Simulation summary

1. dibarium nitride (Ba$_2$N) (space group R$\bar{3}$m), (11$\bar{2}$0)-oriented surface, film 3.9 angstroms in thickness: DFT-r2SCAN calculated band gap 0.00 eV; vs experiment: bulk Ba2N (R-3m): band gap = 0 eV (metallic, no gap)
2. NiAs-type IrSb(11$\bar{2}$0) slab, film 8.0 angstroms in thickness: DFT-HSE06 calculated band gap 0.00 eV
3. V$_7$Ge (space group I4/mmm): vdW-DF2 calculated band gap 0.00 eV
4. Ba$_3$SrO$_4$ (space group Cmmm): DFT-HSE06 calculated band gap 3.39 eV
5. Ni$_2$CuAl$_5$ (space group R3m): DFT-HSE06 calculated band gap 0.00 eV
6. ScCuIn(10$\bar{1}$0) slab (space group P$\bar{6}$2m), film 6.3 angstroms in thickness: HISS calculated band gap 0.00 eV
7. SrLaAu$_3$(0 0 1) slab (space group Cmcm), film 6.9 angstroms in thickness: WC calculated band gap 0.00 eV
8. Ge2Sb2SeTe4 (space group Cm), (010) surface, 8.9 Å film: HSEsol calculated band gap 0.47 eV; vs experiment: Ge2Sb2SeTe4 (alloy, R-3m): band gap = 0.59 eV (film, FTIR reflectance and ellipsometry)